Calculations on orthorhombic tantalum nickel nitride Ta3NiN [Cmcm, #63] with r2SCAN yield a net magnetic moment of 0.00 μB/atom.
With r2SCAN, we obtain for Eu2O2(SO4) [I-42m] a density of 5.93 g/cm³ and a cohesive energy of 5.20 eV/atom.
With r²SCAN+rVV10, we obtain for MgZn2N2 [P-3m1] a net magnetic moment of 0.00 μB/atom.
Calculations on trigonal molybdenum carbide Mo2C [P-3m1, #164] with r2SCAN yield a shear modulus of 151 GPa and a Young's modulus of 385 GPa. As measured, Mo2C (Pbcn) has a shear modulus of 139 GPa (ultrasonic pulse-echo). As measured, Mo2C (phase not stated) has a Young's modulus of 544 GPa.
Calculations on Cr2S2Cl [Pnma] with r2SCAN yield a volume of 18.9 Å³/atom.
Calculations on VFeCoGe [F-43m] with r2SCAN yield a formation energy of -0.18 eV/atom.
Calculations on PdICl [Pca21] with r²SCAN+rVV10 yield an energy above competing phases of 28 meV/atom.
With HSE06, we obtain for La2CeO5 [P21/m] a calculated band gap of 3.59 eV.